- Li4SbVO6 [C2/c]: PBE+U net moment 0.17 μB/atom
- LiNa2Ni3O6 [P-1, no. 2], -4.5% biaxial strain in the (010) plane, other dimensions held: DFT (PBE) net moment 0.25 μB/atom
- ClMn2P [R-3m, no. 166], at 6 GPa: DFT (PBE) net moment 0.00 μB/atom
- BaFe2O6Ti [R3, no. 146]: SCAN net moment 0.00 μB/atom
- Co10CrFe4Ga5 [R-3m, no. 166]: DFT (PBE) net moment 1.16 μB/atom
- AsCrO4Rb [P-1, no. 2]: DFT (r2SCAN) net moment 0.57 μB/atom
- As2Ba2Mn3O2 [I4/mmm, no. 139]: DFT (PBE) (remark: not the ground state) net moment 0.77 μB/atom
- AlFe3Ge [Pm-3m, no. 221]: DFT (PBEsol) net moment 1.13 μB/atom
- FeMnNi2 [P4/mmm, no. 123], -1% biaxial strain in the (001) plane: DFT (PBEsol) net moment 0.00 μB/atom
- AlLa2O6Ru [P4/mmm, no. 123], at 3 GPa: DFT (PBE) net moment 0.04 μB/atom
- Cu2LiO3V [Pnnm, no. 58]: DFT (r2SCAN) net moment 0.00 μB/atom
- Al4CoNi2Rh [Fmm2, no. 42]: DFT (PBE) net moment 0.08 μB/atom
- Mn2Te4Zn [Fd-3m, no. 227]: SCAN net moment 1.14 μB/atom
- AsCu2Mn2P [P4mm, no. 99]: DFT (r2SCAN) (remark: not the ground state) net moment 1.04 μB/atom
- CoNa2O4Sn [C2/m, no. 12], +2% biaxial strain in the (001) plane: r2SCAN+rVV10 net moment 0.38 μB/atom
- BaMn6Ni3P5 [P63/mmc, no. 194]: DFT (PBE) net moment 0.37 μB/atom
- Cs3F9MgNi2 [P63/mmc, no. 194]: PBE+U net moment 0.27 μB/atom
- double perovskite Ba2MoNiO6 [Fm-3m, no. 225]: revTPSS net moment 0.20 μB/atom
- Co3Nb2Ta [P4/mmm, no. 123], spins ferromagnetic: DFT (r2SCAN) net moment 0.92 μB/atom
- Fe4PtNi3 [Cmmm], +2% uniaxial strain along [010]: DFT (PBEsol) net moment 1.62 μB/atom
- FePd3 [Pmmm], on the lattice of FeCo3: SCAN net moment 0.97 μB/atom; vs experiment: unstrained FePd3 (Pm-3m): saturation moment per atom 1.147 μB (experimental moment per unit cell)
- CoF4Fe [Cmmm, no. 65]: DFT (PBE) net moment 0.22 μB/atom
- Hf2TaTiO8 [Pmm2]: DFT (r2SCAN) net moment 0.08 μB/atom
- FeTe [Fm-3m]: rSCAN (remark: not the ground state) net moment 1.63 μB/atom
- europium(II) selenide [Fm-3m, no. 225], on the lattice of EuS: DFT (r2SCAN) net moment 3.47 μB/atom; vs experiment: unstrained EuSe (NaCl type, Fm-3m): saturation moment per atom 3.35 μB (0 K, ferromagnetic state in applied field)
- CaFe4O8 [R-3m, no. 166]: DFT (PBEsol) net moment 0.46 μB/atom
- Lu3NiO6 [Cmc21]: DFT (r2SCAN) net moment 0.30 μB/atom
- FeO6Sb2Sr2 [I4/mmm, no. 139]: DFT (r2SCAN) net moment 0.00 μB/atom
- Mn2P2PtRu [Pmn21, no. 31]: DFT (PBEsol) net moment 1.01 μB/atom
- Fe3Pd2 [P4/mmm, no. 123], on the lattice of Fe3Ni2: DFT (PBE) net moment 1.28 μB/atom
- O6RuSr2Zr [I4/m, no. 87], +2.4% biaxial strain in the (001) plane: DFT (r2SCAN) net moment 0.20 μB/atom
- Li2O8P2V [Cc, no. 9]: DFT (r2SCAN) net moment 0.08 μB/atom